Simulation summary

Calculations on B27 titanium monosilicide (-1.2% [100] uniaxial strain) with WC yield a DOS within ~0.2 eV of E_F of 0.283 states/eV per atom.
With PBEsol, we obtain for α-Ti [P63/mmc] a DOS within ~0.2 eV of E_F of 1.099 states/eV per atom, a Drude ħω_p (rms average over x, y and z) of 3.802 eV, a basal-plane Drude plasma energy ħω_p of 3.778 eV, a Drude ħω_p (c-axis component) of 3.850 eV, an orientation-averaged ρλ product of 11.75 10⁻¹⁶ Ω m² and an ab-plane ρ × λ of 12.68 10⁻¹⁶ Ω m². Measurements on it find a plasma energy of 2.52 eV (Drude fit by eye to infrared optical constants).
Calculations on δ′-niobium nitride [P63/mmc] (-1% [0001] uniaxial strain) with LDA yield a DOS within ~0.2 eV of E_F of 0.205 states/eV per atom, an average Fermi velocity of 5.041 10⁵ m/s, an elastic strain energy of 2.033 meV/atom and a uniaxial normal stress (compression negative) of -6.186 GPa.
With rev-vdW-DF2, we obtain for ordered RuCl2.5Br0.5 [Amm2] a DOS within ~0.2 eV of E_F of 0.741 states/eV per atom.
Calculations on WNbS3Se [P3m1] (using the WVS3Se cell parameters) with r2SCAN+D3(BJ)-ATM yield a DOS within ~0.2 eV of E_F of 0.422 states/eV per atom.
With PBEsol, we obtain for ordered HfSi1.5Ge2.5 [I-4m2] a DOS within ~0.2 eV of E_F of 0.429 states/eV per atom.
Calculations on PtAgCu2 [P2/m] (-1% biaxial strain in the (001) plane) with PBE yield a DOS within ~0.2 eV of E_F of 0.346 states/eV per atom and an average Fermi velocity of 7.216 10⁵ m/s.
Calculations on Re2AgGa [P4/mmm] (at 2 GPa) with BLYP yield a DOS within ~0.2 eV of E_F of 0.877 states/eV per atom and an average Fermi velocity of 4.408 10⁵ m/s.
Calculations on PbCdTe2 [Cm] with PBE (remark: doubtful) yield a DOS within ~0.2 eV of E_F of 0.168 states/eV per atom.
With r2SCAN, we obtain for Hg4SnSeTe4 [R3m] (remark: doubtful) a DOS within ~0.2 eV of E_F of 0.324 states/eV per atom.
With rev-vdW-DF2, we obtain for tantalum monoboride (TaB) [Fm-3m] a DOS within ~0.2 eV of E_F of 0.185 states/eV per atom and an average Fermi velocity of 6.208 10⁵ m/s.
With WC, we obtain for SrPbRu2O6 [I-42m] (under biaxial strain of -2% in the (110) plane) a DOS within ~0.2 eV of E_F of 0.661 states/eV per atom, a spin polarisation of the electronic states near the Fermi level of -18.23 % and a highest spin moment of any atom of 0.722 Bohr magnetons.